DFT results

| formula | space group | case | functional | result | experimental value |
|---|---|---|---|---|---|
| AlHg4InSi2Sr2 | C2, No. 5 | - | HSE06 hybrid DFT | density of states within about 0.2 eV of the Fermi level 0.199 states/eV per atom | - |
| CaPt2ScTa | I-4m2, No. 119 | - | HISS | density of states within about 0.2 eV of the Fermi level 0.336 states/eV per atom | - |
| Fe3Ga | Immm, No. 71 | +2% uniaxial strain along [010], other dimensions held | HSE06 hybrid DFT | density of states within about 0.2 eV of the Fermi level 0.354 states/eV per atom; spin polarisation near the Fermi level -37.01 %; largest spin moment on one atom 3.152 μB; energy relative to the unstrained cell 4.096 meV/atom; uniaxial stress, positive in tension 4.838 GPa | unstrained Fe3Ga (Fm-3m): ordered moment = 1.7 μB (for Fe) |
| AgGeY2 | Amm2, No. 38 | - | DFT-LDA | density of states within about 0.2 eV of the Fermi level 0.752 states/eV per atom; mean Fermi velocity 2.618 10⁵ m/s | - |
| B2Ir3Sr | P6/mmm, No. 191 | - | GGA-PBEsol | density of states within about 0.2 eV of the Fermi level 0.169 states/eV per atom; shear modulus (Hill average) 137.2 GPa; Young's modulus (Hill average) 345.1 GPa; elastic constant C11 414.1 GPa; elastic constant C12 150.4 GPa; elastic constant C13 132.6 GPa | - |
| Nb3Sn2Ta | Amm2, No. 38 | - | LAK | density of states within about 0.2 eV of the Fermi level 0.372 states/eV per atom | - |
| N3Sc2Ti | I4/mmm, No. 139 | - | DFT-LDA | density of states within about 0.2 eV of the Fermi level 0.224 states/eV per atom | - |
| B6V2W | R-3m, No. 166 | - | GGA-PBEsol | density of states within about 0.2 eV of the Fermi level 0.456 states/eV per atom; shear modulus (Hill average) 220.2 GPa; Young's modulus (Hill average) 536.0 GPa; elastic constant C11 663.6 GPa; elastic constant C12 150.1 GPa; elastic constant C13 184.9 GPa | - |
| Au2MgSn2Sr | P-3m1, No. 164 | - | optPBE-vdW | density of states within about 0.2 eV of the Fermi level 0.377 states/eV per atom | - |
| S3TeZr2 | P3m1, No. 156 | - | rVV10 | density of states within about 0.2 eV of the Fermi level 0.268 states/eV per atom | - |
| D022 InPd3 | - | at 5 GPa | vdW-DF2 | density of states within about 0.2 eV of the Fermi level 0.406 states/eV per atom; mean Fermi velocity 6.483 10⁵ m/s | - |
| Mo5W | Cmmm, No. 65 | - | optPBE-vdW | density of states within about 0.2 eV of the Fermi level 0.619 states/eV per atom | - |